* V2HF (P-4m2, No. 115), at the lattice parameters of Ti2HF: DFT-PBE (remark: doubtful) largest spin moment on one atom 0.858 μB
* Co2WMoO8 (P2), -1.2% uniaxial strain along [100]: DFT-PBE largest spin moment on one atom 2.547 μB, energy relative to the unstrained cell 0.836 meV/atom, uniaxial stress, positive in tension -1.798 GPa
* perovskite yttrium chromite, under biaxial strain of -1.5% in the (001) plane: WC (remark: not the ground state) largest spin moment on one atom 2.662 μB; vs observed: YCrO3 (Pnma): ordered moment = 2.45 μB (for Cr, at 12 K, by neutron diffraction, on a powder)
* K3CoGe4 (Pmmn, No. 59): DFT-PBE largest spin moment on one atom 0.600 μB